First-principles data

1. Co3 Ru1 Si8 (C2/m): r2SCAN+rVV10 mean atomic volume 13 Å3/atom
2. MgZnSSe (P3m1): DFT (PBEsol) mean atomic volume 22 Å3/atom
3. cubic perovskite barium titanate, -0.5% strain applied along the [110] axis: PET-OMAD-S (machine-learned potential) mean atomic volume 13 Å3/atom; vs experiment: unstrained BaTiO3 (Pm-3m): volume 12.86 Å³/atom (diffraction)
4. gaspéite (nickel carbonate): MACE-MPA-0 (machine-learned potential) mean atomic volume 9 Å3/atom; vs experiment: volume 9.05 Å³/atom (diffraction)